B1 zirconium mononitride by GGA-PBEsol => second-order elastic constant C$_{44}$ 126.4 GPa, Hill-averaged Poisson ratio 0.248, longitudinal sound velocity v$_l$ (polycrystalline) 8.123 km s⁻¹, transverse elastic wave velocity in the polycrystal 4.702 km s⁻¹, Debye temperature (elastic) 682.3 K; vs measured: C44 138 GPa (295 K, neutron scattering), Poisson's ratio 0.25, Debye temperature 515 K (B1, calorimetric, computed per mole of metal atoms only, low-temperature specific heat)
Ta$_3$Mo$_3$N$_4$ (space group P4mm), uniaxially strained by +1% along [110] by SevenNet-0 (machine-learned potential) => average volume per atom 11.8 Å³/atom
Fe$_5$Ni$_3$ (space group C2) by GGA-PBEsol => DOS within ~0.2 eV of E$_F$ 0.837 states/eV per atom, near-E$_F$ spin polarization -29.78 %, largest atomic spin magnetic moment 2.540 Bohr magnetons
Ag$_4$OS (space group P$\bar{4}$3m) by GGA-PBE (remark: without LO-TO splitting) => ω$_{max}$(Γ) 472 cm^-1
CoWP (space group Pnma), -2.4% isotropic strain within the (001) plane by PET-OMat-S (machine-learned potential) => average volume per atom 11.9 Å³/atom
W$_3$Mo$_2$ (space group Fmmm), -3.6% isotropic strain within the (100) plane by PET-OMAD-S (machine-learned potential) => average volume per atom 15.0 Å³/atom
15R-zinc(II) sulfide by r2SCAN meta-GGA (remark: doubtful: it includes the strain energy of another functional's geometry) => E − E(P63mc, form 1) -0.39 meV per atom
Sn$_3$Si$_5$ (space group Cm) by rev-vdW-DF2 => DOS within ~0.2 eV of E$_F$ 0.141 states/eV per atom
Ni$_2$Cu$_3$Al$_2$ (space group R3m) by EAM (force field) (remark: doubtful: it relaxed to a cell whose proportions differ from the given one's by over 8%) => second-order elastic constant C$_{44}$ 21.32 GPa, Hill-averaged Poisson ratio 0.340, longitudinal sound velocity v$_l$ (polycrystalline) 3.995 km s⁻¹, transverse elastic wave velocity in the polycrystal 1.967 km s⁻¹, Debye temperature (elastic) 280.3 K
YAl$_3$N$_4$ (space group Cmmm) by PET-MAD-S 1.6 (machine-learned potential) => E$_f$ -1.37 eV/atom
Ag$_2$Sn$_3$ (space group P$\bar{3}$m1), -3% strain along [11$\bar{2}$0], no Poisson relaxation by GGA-PBE (remark: doubtful) => E$_{strained}$ − E$_{unstrained}$ 5.403 meV per atom
carborundum (space group P6$_3$/mmc) by RPBE+D3 => average volume per atom 8.5 Å³/atom; vs measured: SiC (R3m): volume 10.34 Å³/atom (diffraction)
Ti$_7$NiSi$_8$ (space group Cm), ε$_{biax}$ = -4.5% in the (001) plane, all other strains zero by GGA-PBE => E$_{strained}$ − E$_{unstrained}$ 71.58 meV per atom, ⟨σ$_∥$⟩ (tension positive) -19.02 GPa
Mg$_{10}$GeBi (space group C2), +1.6% isotropic strain within the (001) plane by MACE-MPA-0 (machine-learned potential) => E$_{strained}$ − E$_{unstrained}$ 1.747 meV per atom, ⟨σ$_∥$⟩ (tension positive) 0.757 GPa
YAlN2 (space group P3m1) by PET-OMAD-S (machine-learned potential) => bulk modulus B 134 GPa
GaAl$_3$As$_3$P (space group R3m) by r2SCAN meta-GGA => average volume per atom 22.2 Å³/atom